DFT results

MgTa$_{2}$O$_{6}$ (space group C2/m) by MACE-MPA-0 (machine-learned potential) => volume 12.8 Å³/atom [experiment: MgTa2O6 (P42/mnm): volume 11.38 Å³/atom (diffraction)]
Sn$_{2}$GePb$_{5}$ (space group Pm) by HSE06 => volume 37.6 Å³/atom
SnSi$_{7}$C$_{8}$ (space group R3m) by PET-OMat-S+D3(BJ) (machine-learned potential) => volume 10.9 Å³/atom
ZrHf$_{2}$SSe$_{5}$ (space group P3m1) by MS-PBEl => electron effective mass 0.56 m_e
In$_{3}$AlNSb$_{3}$ (space group Amm2) by LDA => density of states within about 0.2 eV of the Fermi level 0.266 states/eV per atom
Sc$_{2}$S$_{2}$BrI (space group Pmm2) by rVV10 => formation energy -1.98 eV/atom
V$_{3}$Mo$_{3}$Sb$_{2}$ (space group R32) by PBEsol => bulk modulus 218 GPa
YRhC$_{2}$ (space group Amm2), +2% strain along the [010] axis, no transverse cell relaxation by PET-MAD-S 1.6 (machine-learned potential) (remark: without LO-TO splitting) => highest zone-center phonon 1406 cm-1
TiRhAg$_{2}$ (space group I4/mmm), at a pressure of 3 GPa by PET-OMat-S (machine-learned potential) => volume 15.7 Å³/atom
open-framework Si (Si24) by r2SCAN => computed band gap 0.70 eV [experiment: band gap 1.3 eV (open-framework Si24, quasidirect)]
MoZr$_{2}$TiN$_{4}$ (space group Pmm2) by PBEsol => density of states within about 0.2 eV of the Fermi level 0.437 states/eV per atom
Li3CeBi2 (space group P-3m1), +1.5% biaxial strain in the (10-10) plane, other dimensions held by LDA => largest spin moment on one atom 0.934 μB
V$_{3}$Nb (space group P4/mmm), using the V$_{3}$W cell parameters by r2SCAN => density of states within about 0.2 eV of the Fermi level 1.638 states/eV per atom, mean Fermi velocity 3.670 10⁵ m/s, Drude plasma energy (mean over directions) 7.677 eV, Drude plasma energy (in the basal plane) 7.612 eV, Drude plasma energy (along c) 7.806 eV, resistivity times mean free path, ρλ (mean over directions) 3.907 10⁻¹⁶ Ω m²
Ba$_{2}$SrMoO$_{6}$ (space group Fm-3m) by PBEsol (remark: doubtful) => hole mass (harmonic mean over directions) 1.897 m_e
Ba2CaMgZn2Se6 (space group C2/m) by SOGGA => computed band gap 1.66 eV
BaSr$_{3}$Ni$_{4}$Si$_{4}$ (space group I4mm), at a pressure of 2 GPa by r2SCAN => change in volume -6.514 %
Si$_{2}$S$_{3}$ (space group R-3m) by r2SCAN+rVV10+SOC => density of states within about 0.2 eV of the Fermi level 0.167 states/eV per atom
VBiO$_{5}$ (space group C2/c) by PBEsol (remark: doubtful) => static dielectric constant 14.2
SrZn$_{2}$Ge$_{2}$ (space group P-3m1), using the SrSn$_{2}$Ge$_{2}$ cell parameters by r2SCAN => resistivity times mean free path, ρλ (along c) 23.54 10⁻¹⁶ Ω m²
CClF$_{3}$ (space group Cmc2$_{1}$) by HSE06+D3 => volume 16.9 Å³/atom
Nb$_{2}$WC$_{2}$ (space group R3m) by OFR2 => density of states within about 0.2 eV of the Fermi level 0.505 states/eV per atom
NaPt$_{2}$S$_{3}$ (space group R-3m), using the NaPt$_{2}$Se$_{3}$ cell parameters by PET-OMAD-S+D3(BJ) (machine-learned potential) (remark: doubtful: it relaxed to a cell whose proportions differ from the given one's by over 8%) => lowest optical phonon at the zone centre (negative if imaginary) 74.15 cm⁻¹
Pb$_{4}$HgS$_{5}$ (space group I4) by HSE06 => volume 25.8 Å³/atom
NaGeO$_{6}$I (space group P312), -2% (0001) biaxial strain by sX-LDA => computed smallest direct gap 5.950 eV, energy relative to the unstrained cell 13.00 meV/atom, mean in-plane stress, positive in tension -8.571 GPa
Be$_{2}$SSe (space group I-42d), at a pressure of 16 GPa by r2SCAN => static dielectric constant 6.8
CaBr$_{2}$ (space group R-3m) by PBEsol+D3(BJ) => volume 29.8 Å³/atom [experiment: CaBr2 (Pnnm): volume 32.74 Å³/atom (diffraction)]
Sr$_{2}$CaMg$_{6}$N$_{6}$ (space group P-31m) by r2SCAN => hole mass (harmonic mean over directions) 0.560 m_e, highest zone-centre vibration of the computed cell 527.8 cm⁻¹, energy of mixing from SrMg2N2 and CaMg2N2 in the P-3m1 structure 8.564 meV/atom
MgCd$_{2}$ZnO$_{4}$ (space group Pmm2) by PBEsol => shear modulus (Hill average) 26.63 GPa, Young's modulus (Hill average) 74.25 GPa, Poisson's ratio (Hill average) 0.394, longitudinal speed of sound in a polycrystal 5.177 km/s, transverse speed of sound in a polycrystal 2.163 km/s
CsRbK$_{2}$Au$_{2}$Bi$_{2}$ (space group Pm) by r2SCAN+D3(BJ)-ATM (remark: doubtful: it includes the strain energy of another functional's geometry) => formation energy -0.51 eV/atom
Ta4N3 (space group I4/mmm), +1.6% uniaxial strain along [001] by HSE06 => density of states within about 0.2 eV of the Fermi level 0.229 states/eV per atom, energy relative to the unstrained cell 5.396 meV/atom, uniaxial stress, positive in tension 8.985 GPa
ZnRh$_{3}$ (space group P-6m2) by r2SCAN => volume 13.7 Å³/atom
AlIn3N4 (space group P-43m) by r2SCAN (remark: doubtful) => mean electronic relative permittivity 6.832, long-wavelength refractive index (mean over directions) 2.614